Calculated properties

crystal & space group & system & expt. & method & result \\
\hline
δ′-SrSiO3 & - & - & SrSiO3 (Pm-3m): bulk modulus = 211 GPa (diamond-anvil cell P-V data) & DFT-r2SCAN & bulk modulus 86 GPa \\
Cs2CaCl4 (010) & No. 62 & - & - & DFT-r2SCAN & ionization potential 6.95 eV \\
Sr3AlN3 & No. 12 & - & - & r2SCAN+rVV10 & density 4.70 g/cm³; energy above competing phases 28 meV/atom; cohesive energy 4.47 eV/atom \\
BiSc4IrSb4I30 & No. 1 & substitutional magnesium on the scandium site & - & r2SCAN+rVV10, against HSE06's band edges & defect's classical barrier to capture 3.34 eV; peak energy of the acceptor's emission 1.82 eV \\
Be3WN4 & No. 121 & - & - & HSE06 with spin-orbit coupling where it matters, at 300 K & density-of-states mass of the holes in HSE06 1.66 mₑ \\
Ba8Au9Bi9 (10-10) & No. 186 & - & - & DFT-r2SCAN & work function 4.12 eV \\
SbAsO3 (010) & No. 14 & - & - & r2SCAN+rVV10 & ionization potential 5.74 eV \\
Mn2InN & No. 63 & - & - & DFT-r2SCAN & largest atomic moment 3.34 μB; magnetisation 0.00 T; size of the spin polarisation at Fermi level 0.00 %; lead of parallel spins over the best other order -217 meV per magnetic atom \\
YIn3N4 & No. 121 & - & - & HSE06+D3 & energy of formation -0.40 eV per atom \\
ScTiN2 & I41/amd & (100) surface & - & DFT-r2SCAN & work function 2.36 eV \\
W2NiRu & No. 59 & - & - & revTPSS & energy of formation 0.01 eV per atom \\
Ba9Nb10O30 & No. 2 & - & - & DFT-r2SCAN & shear modulus 104 GPa; Young's modulus 263 GPa \\